Crystal  Space group  System  Functional  Theoretical band gap [eV]  measured
GaAlN2  P3m1  +0.5% biaxial strain in the (0001) plane  r2SCAN meta-GGA  3.1  -
Sn₂AsI  No. 26  uniaxial strain ε = -2.4% along [001]  rev-vdW-DF2  0.0  -
Mg₃Sc₃Tl₂  No. 38  -  DFT-LDA  0.0  -
wurtzite silicon carbide  -  -3% [1-100] uniaxial strain, lateral dimensions fixed  GFN1-xTB (tight binding)  2.5  unstrained SiC (2H, P63mc): band gap = 3.3 eV
W₂MoO₉  No. 65  biaxially strained by -0.5% in the (001) plane  DFT (PBE)  0.3  -
Sn₃Se₂S₄  No. 2  -  WC  1.0  -
Ga4Al2P5As  Cm  +1% biaxial strain in the (001) plane  RPBE  1.2  -
defect chalcopyrite cadmium thioaluminate  No. 82  at a pressure of 6 GPa  HSE06@PBE  4.2  CdAl2S4 (I-4): optical gap = 3.94 eV (assuming a direct transition, at 85 K, from optical transmittance and reflectance, on a single crystal)
chromium(III) chloride  -  two-dimensional crystal, biaxial in-plane strain ε = +1.5%  HSE06 hybrid DFT  3.8  -
Pb₂CaMoO₆  No. 225  at the lattice parameters of Ba₂CaMoO₆  WC  1.7  -
tin monoxide  -  two-dimensional crystal, in-plane uniaxial ε = +0.75%, ⊥ shortest lattice translation  DFT (PBE)  3.0  -
AsCu₃  No. 221  -  DFT (PBEsol)  0.0  -